Curie temperature, by material and method

Mn3Cr2Ge3O12 garnet. Calculations give 16 K with r²SCAN+U. Experiment gives 3.68 K (garnet).

CaCu3Ge4O12 (Im-3). Calculations give 11 K with r2SCAN meta-GGA. In the lab it is 11.9 K (give or take 0.6, by Kouvel–Fisher analysis of magnetisation, on a polycrystal).

filled skutterudite EuFe4P12. Calculations give 204 K with r²SCAN+U. In the lab it is 100 K (approximate) and 99 K (filled skutterudite).

CrBe12 (I4/mmm). Calculations give 968 K with r2SCAN meta-GGA. Experiment gives 50 K (approximate).

haydeeite (Cu3Mg(OH)6Cl2). Calculations give 6.7 K with r²SCAN+U+rVV10. Experiment gives 4.2 K.

NiMnF6 (R-3). Calculations give 45 K with r²SCAN+U fit to orders, Monte Carlo and 45 K with r²SCAN+U. Experiment gives 39 K (ordered VF3 type).

BiMnO3 (C2/c). Calculations give 273 K with r²SCAN+U fit to orders, Monte Carlo. In the lab it is 100 K (roughly, by magnetometry, on a single crystal), 102 K (monoclinic perovskite) and 106 K (monoclinic C2/c).

PrMnO3 (Pnma). Calculations give 424 K with r²SCAN+U fit to orders, Monte Carlo. Measurements give 80 K (perovskite, off-stoichiometric, about 23% of Mn as Mn4+).